Calculated properties

tetragonal lead oxide (PbO₂) (space group I4/m, No. 87) by SevenNet-0+D3(BJ) (machine-learned potential) -> average volume per atom 18.0 Å³/atom; vs measured: PbO2 (P42/mnm): volume 13.88 Å³/atom (diffraction)
orthorhombic SnGeSi (space group Imm2, No. 44) by LDA -> average volume per atom 24.4 Å³/atom
TaRu3 (space group Pm-3m) by PBEsol -> resistivity ρ at 300 K 11.9 micro-ohm cm
tetragonal potassium gallium sulfide (KGaS₂) (space group I4/mcm, No. 140) by PBEsol (remark: without LO-TO splitting) -> maximum zone-center phonon frequency (no LO-TO splitting) 376 cm-1
orthorhombic Cd₃ZnTe₃S (space group Pmm2, No. 25) by r2SCAN -> electron band mass 0.11 m_e
Cd2Sn2AsSb3 (space group C2) by GAM -> average volume per atom 36.4 Å³/atom
trigonal aluminum lead oxide (AlPbO₃) (space group P-31m, No. 162) by PET-MAD-S 1.6 (machine-learned potential) -> C44 10.56 GPa, Poisson's ratio (Hill) 0.343
L10 AuCu (space group P4/mmm), +2% uniaxial strain along [110], other dimensions held by EAM (force field) -> frequency of the lowest Γ-point optical mode (negative values denote imaginary frequencies) 130.2 cm-1